First-principles data

RuWO5 [Amm2] was studied in rMGGAC, where its computed energy band gap equals 0.0 eV.
La2Ir4GeSi3 [P-4m2] was studied in DFT-HSE06, where its computed energy band gap equals 0.0 eV.
RbCrS₂O₈ [No. 147] (cell parameters taken from KCrS₂O₈) was studied in DD-r²SCANH, where its computed energy band gap equals 7.3 eV.
In experiments on Sc2O3 (Ia-3), the band gap is 6.0 eV (approximate). Sc₂O₃ [No. 12] was studied in DFT-PBEsol, where its computed energy band gap equals 3.8 eV.
Within DFT-HSE06, Nb₃TiSi₂Sn₂ [No. 187] is found to have a computed energy band gap of 0.0 eV.
When BaTiS3 (quasi-1D hexagonal, P63cm) is measured, the band gap is 0.28 eV (optical absorption). Within DFT-HSE06, BaTiS3 [Pm-3m] (remark: doubtful) is found to have a computed energy band gap of 0.4 eV.
Within DFT-HSE06, TlMnF₃ [No. 221] (-1% [001] uniaxial strain) is found to have a computed energy band gap of 4.2 eV.
Within DFT-HSE06, La2Pt8NiPd [P6/mmm] (-2% biaxial strain in the (10-10) plane) is found to have a computed energy band gap of 0.0 eV.
Within DFT-r2SCAN, Zr8Cu2FeNi [P422] (+5.4% shear strain between [001] and [110]) is found to have a computed energy band gap of 0.0 eV.
Within evGW0@r²SCAN, InAlS2 [I-42d] is found to have a computed energy band gap of 2.8 eV.
Nb₂MoNi [No. 225] (cell parameters taken from Nb₂MoRu) was studied in DFT-HSE06, where its computed energy band gap equals 0.0 eV.
Hf₅AlRh₄ [No. 123] (pressure: 4.5 GPa) was studied in DFT-r2SCAN, where its computed energy band gap equals 0.0 eV.